Calculated properties

| Compound | Space group | Theory | Remark | Result | experimental value |
|---|---|---|---|---|---|
| LiTl2GaF6 | P-3m1 | DFT (PBEsol) | without LO-TO splitting | highest Γ-point phonon frequency 558 1/cm | - |
| ZrAgInSn | Pmmm | vdW-DF-cx | - | formation enthalpy -0.32 eV atom⁻¹ | - |
| NbIr2Al | Fm-3m | r2SCAN+rVV10 | - | D(E) averaged from about 0.2 eV below to about 0.2 eV above E_F 1.352 states/eV per atom; Fermi velocity averaged over the Fermi surface 2.391 10⁵ m/s | - |
| h-BN | P6_3/mmc | evGW0@r2SCAN | - | calculated smallest valence-to-conduction band gap at the same k-point 6.640 eV | BN (hexagonal (layered), P63/mmc): smallest direct gap 6.42 eV (film, 300 K, photocurrent excitation spectroscopy) |